Computed values

## MgAgSe2O6 (space group C2/m), uniaxially strained by -1.2% along [100]
HSE12 results
calculated band gap: 0.00 eV

## MgAl4As4Se (space group R3m)
GW (G₀W₀@r2SCAN) results
calculated band gap: 2.13 eV

## γ′-GaSe (space group R-3m), at p = 3 GPa
r2SCAN0 results
calculated band gap: 2.43 eV
observed: GaSe (hexagonal) at ambient pressure: band gap = 2.03 eV (298 K)

## Zr2CoSi2 (space group Immm), cell parameters taken from Zr2PdSi2
BEEF-vdW results
calculated band gap: 0.00 eV

## AgAlO2 (space group Pna21), -1.2% equibiaxial strain in (001)
DFT-HSE06 results
calculated band gap: 2.43 eV
observed: AgAlO2 (Pna21): optical gap = 2.95 eV (at an unstated temperature, on a powder)

## stannite Cu2HgSnTe4, strained +1.5% in shear between [110] and [001]
DFT-PBEsol results
calculated band gap: 0.00 eV

## HfTaCu (space group I4mm)
DFT-PBEsol results
calculated band gap: 0.00 eV

## YCuOTe (space group P4/nmm)
DFT-PBEsol results
calculated band gap: 1.32 eV

## HfSnSSe3 (space group P3m1), at p = 2 GPa
GLLB-SC results
calculated band gap: 0.78 eV

## GaBr2I (space group P63/mmc)
DFT (LDA) results
remark: doubtful: it relaxed to a cell whose proportions differ from the given one's by over 8%
calculated band gap: 0.30 eV

## MnIr5 (space group P2/m)
DFT-PBEsol results
remark: doubtful: it relaxed to a cell whose proportions differ from the given one's by over 8%
calculated band gap: 0.00 eV

## LiO (space group P-6m2)
DFT-HSE06 results
calculated band gap: 3.72 eV
observed: LiO (P63/mmc): optical gap = 3.0 eV (powder, 295 K, UV/Vis diffuse reflectance)

## Ti3InN2 (space group P63/mmc)
DFT-HSE06 results
calculated band gap: 0.00 eV

## ScNiAs (space group F-43m), -0.5% equibiaxial strain in (001)
AM05 results
calculated band gap: 0.50 eV

## CaPdO3 (space group Cmcm)
evGW@r2SCAN results
calculated band gap: 2.73 eV

## BaCo2Ge2 (space group I4/mmm)
SOGGA results
calculated band gap: 0.00 eV

## Al2SSe2 (space group Imm2), cell parameters taken from Ga2SSe2
DD-RSH-CAM results
calculated band gap: 3.77 eV

## CoPtCu10 (space group C2/m)
vdW-DF-cx results
calculated band gap: 0.00 eV

## CdO (space group Fm-3m)
HISS results
calculated band gap: 1.87 eV
observed: band gap = 0.84 eV (100 K, thermoreflectance)

## In5N4As (space group Imm2)
DFT (LDA) results
calculated band gap: 0.00 eV

## LaSc2Si3 (space group P4/mmm), on the lattice of LaSc2Al3
DFT-HSE06 results
calculated band gap: 0.00 eV

## elpasolite Cs2NaScBr6
r2SCAN+D3(BJ)-ATM results
calculated band gap: 3.55 eV

## Sc2SbTe (space group R-3m)
SOGGA results
calculated band gap: 0.00 eV

## AgAlSiS4 (space group I-4), +1% (001) biaxial strain, out-of-plane dimension fixed
DFT-HSE06 results
calculated band gap: 3.96 eV